Simulation summary

crystal & space group & system & experimental value & functional & result \\
\hline
SnSO4 & #2 & - & SnSO4 (Pnma): volume = 13.87 Å³/atom (diffraction) & r²SCAN+rVV10 & volume 14.0 Å³ per atom \\
MgGeF6 & #148 & - & - & r²SCAN+rVV10 & volume 11.4 Å³ per atom \\
Ta4Nb2C5 & C2/m & dilute Ca solute & - & DFT (r2SCAN) & heat of solution of Ca 0.62 eV; heat of solution of Ca at saturation 0.64 eV; change of volume by one atom of Ca 5.3 Å³ \\
MoSr3O6 & #148 & substitutional Ta on the Mo site & - & r²SCAN, against HSE06's band edges & defect's acceptor level, above the valence-band top 1.36 eV; defect's deepest level, from the nearer band edge 1.36 eV \\
zinc-blende ZnS & #216 & - & band gap = 3.6 eV (β, 0 K), density = 4.1 g/cm³ (sphalerite) & hybrid DFT (HSE06) & calculated least direct gap 3.28 eV; density 4.05 g/cm³; energy above competing phases -604 meV/atom \\
Mn2Ir & Cmcm & - & - & DFT (r2SCAN) & density 12.10 g/cm³; energy above competing phases -9 meV/atom; cohesive energy 4.94 eV/atom; states at Fermi level 0.45 per eV per atom \\
Sc2Si3O9 (10-10) surface & #193 & - & - & DFT (r2SCAN) & adsorption energy of H2O -0.92 eV \\
La3Sb5O12 & I-43m & Cd on Sb's site & - & r²SCAN, against HSE06's band edges & defect's donor level, below the conduction-band bottom 2.97 eV; defect's acceptor level, above the valence-band top 1.34 eV \\
LuCaNaF6 & #44 & - & - & DFT (r2SCAN) & volume 12.9 Å³ per atom \\
Ti2CaO5 & #59 & substitutional Na on the Ca site & - & r²SCAN, against HSE06's band edges & defect's acceptor level, above the valence-band top 1.14 eV; defect's deepest level, from the nearer band edge 1.14 eV \\
denningite-type MnCuTe4O10 (100) surface & - & - & - & r²SCAN+U & surface energy 0.52 J/m² \\
AgZn2InTe4 & I-42m & - & - & the study of doping limits (r²SCAN+rVV10, against HSE06's band edges) & n-type doping limit below the conduction-band bottom 0.56 eV; p-type doping limit above the valence-band top 0.25 eV \\
Ga15IrSi8Te8 & #5 & - & - & r²SCAN+rVV10 & formation energy -0.14 eV per atom \\
K3NaSe2 & P21/m & - & - & r²SCAN+rVV10 & calculated least direct gap 2.61 eV \\
SmZnGe & P63/mmc & - & - & DFT (r2SCAN) & volume 21.0 Å³ per atom \\
HgGdRbS3 (011) surface & #63 & - & - & r²SCAN+rVV10 & surface energy 0.51 J/m² \\